DFT results

AlIBr2 [P3112, No. 151] by HSE06 hybrid DFT → theoretical band gap 2.24 eV
SnHg3Ru [R-3m, No. 166] by r²SCAN+rVV10 → theoretical band gap 0.00 eV
Ni3Mn2Si3 [P21/m, No. 11], no spin by r2SCAN meta-GGA → theoretical band gap 0.00 eV
TiCuLa2O6 [P21/c, No. 14] by HSE06 hybrid DFT → theoretical band gap 3.00 eV
BiAl2Rh2 [P21/m, No. 11] by r²SCAN+rVV10 → theoretical band gap 0.00 eV
Cs2ScInF6 [Fm-3m] by r2SCAN meta-GGA → theoretical band gap 4.36 eV
Hf2Si3Bi2 [P21/c, No. 14] by r²SCAN+rVV10 → theoretical band gap 0.00 eV
NbSeF2 [P-1] by r²SCAN+rVV10 → theoretical band gap 0.00 eV
Ni2Ca [P6/mmm, No. 191] by r2SCAN meta-GGA → theoretical band gap 0.00 eV [measured: Ni2Ca (Fd-3m): band gap 0 eV (a metal, no gap)]
MnCo [Imma] by r2SCAN meta-GGA → theoretical band gap 0.00 eV
ScTm3S6 [Ia-3, No. 206] by HSE06 hybrid DFT (remark: 4f levels left out) → theoretical band gap 3.10 eV
VMn2O6 [P42/mnm, No. 136] by r²SCAN+U → theoretical band gap 0.26 eV
NbInF8 [I4/m, No. 87] by r²SCAN+rVV10 → theoretical band gap 3.88 eV
Mn2C [Pbcn, No. 60] by r2SCAN meta-GGA → theoretical band gap 0.00 eV
Ru4B5 [P63/mmc, No. 194] by r2SCAN meta-GGA → theoretical band gap 0.00 eV
vanadium monoxide (VO) [Pmmn, No. 59] by HSE06 hybrid DFT → theoretical band gap 3.23 eV
Ge2WO5 [P1] by r2SCAN meta-GGA → theoretical band gap 1.02 eV
LuMnB2 [Pnma] by r2SCAN meta-GGA → theoretical band gap 0.00 eV
Sn3TiO5 [P21/m, No. 11] by r²SCAN+rVV10 → theoretical band gap 0.00 eV
Ga2ZnSiO6 [Aem2, No. 39] by r2SCAN meta-GGA → theoretical band gap 3.18 eV
PbCo [P4/nmm, No. 129] by r2SCAN meta-GGA → theoretical band gap 0.00 eV
GeTaO4 [Cmcm] by r2SCAN meta-GGA → theoretical band gap 0.00 eV
BaCl2F7 [P1, No. 1] by HSE06 hybrid DFT → theoretical band gap 4.71 eV
GeIr2O7 [Pnna, No. 52] by r²SCAN+rVV10 → theoretical band gap 0.00 eV
Fe2BiLaO6 [Pmn21, No. 31] by r2SCAN meta-GGA → theoretical band gap 1.86 eV [measured: Fe2BiLaO6 (orthorhombic perovskite, Pnma): band gap 2.17 eV (ceramic, UV-Vis-NIR diffuse reflectance)]
Mn2Li6ON2S [R3m, No. 160] by HSE06 hybrid DFT → theoretical band gap 1.80 eV
bismuth oxide (Bi2O3) [P42, No. 77] by DD-r²SCANH with spin-orbit coupling → theoretical band gap 4.31 eV [measured: Bi2O3 (P21/c): band gap 2.9 eV]
WAl4O8 [P21/c, No. 14] by HSE06 hybrid DFT → theoretical band gap 0.37 eV
TiZr2O6 [P212121, No. 19] by r2SCAN meta-GGA → theoretical band gap 3.74 eV
Ba3IrO5 [P4212] by r2SCAN meta-GGA → theoretical band gap 1.07 eV
iron(II) oxide (FeO) [C2/c, No. 15] by HSE06 hybrid DFT → theoretical band gap 2.29 eV
Ac2MoO6 [I41/acd] by r2SCAN meta-GGA → theoretical band gap 2.95 eV